Computed values

Formula  Symmetry  Case  measured  Functional  Remark  Result
Bi2Sb2Te3Se3  -  sheet, -0.8% biaxial strain in its plane  -  r²SCAN+D3(BJ)  -  electron affinity 4.74 eV
α-WSi<sub>2</sub>  -  under uniaxial strain of -3% in the [100] direction  -  DFT-PBEsol  -  lowest optical phonon at the zone centre (negative if imaginary) 273.4 cm⁻¹
WSeTe  -  two-dimensional crystal, ε<sub>biax</sub> = +4.8% in plane  -  DFT-r2SCAN  without LO-TO splitting  top optical phonon 265 cm-1
Sc<sub>2</sub>CdS<sub>4</sub>  Aem2  -  -  MACE-MPA-0 (machine-learned potential)  -  energy of formation -1.33 eV/atom
Ga5BP6  Cm  -  -  DFT-PBEsol  -  bulk modulus 94 GPa
Li5NCl2  R-3m  at 12 GPa  -  DFT-PBEsol  without LO-TO splitting  top optical phonon 792 cm-1
cubic ZnSe  -  -  highest zone-centre phonon = 205 cm⁻¹ (zinc blende, powder, 300 K, Raman scattering)  DFT (LDA)  without LO-TO splitting  top optical phonon 220 cm-1
tetragonal TiPbO<sub>3</sub>  -  -  -  GW (G₀W₀@PBE)  -  calculated band gap 3.58 eV
PtNi3  C2/m  -1% uniaxial strain along [010]  -  MEAM (force field)  -  volume 12.1 Å³/atom
NiCuRu  P3m1  -  -  PET-OMat-S (machine-learned potential)  -  elastic constant C44 76.61 GPa; Poisson's ratio (Hill average) 0.299; longitudinal speed of sound in a polycrystal 5.659 km/s; transverse speed of sound in a polycrystal 3.031 km/s; elastic Debye temperature 436.0 K
ordered In<sub>0.5</sub>Ga<sub>0.5</sub>P<sub>0.5</sub>As<sub>0.5</sub>  P-4m2  -  -  PET-OMat-S (machine-learned potential)  without LO-TO splitting  top optical phonon 328 cm-1
Fe2GaB2  Cmmm  -  -  DFT-PBE  -  density of states within about 0.2 eV of the Fermi level 0.353 states/eV per atom; spin polarisation near the Fermi level 2.36 %; largest spin moment on one atom 1.395 μB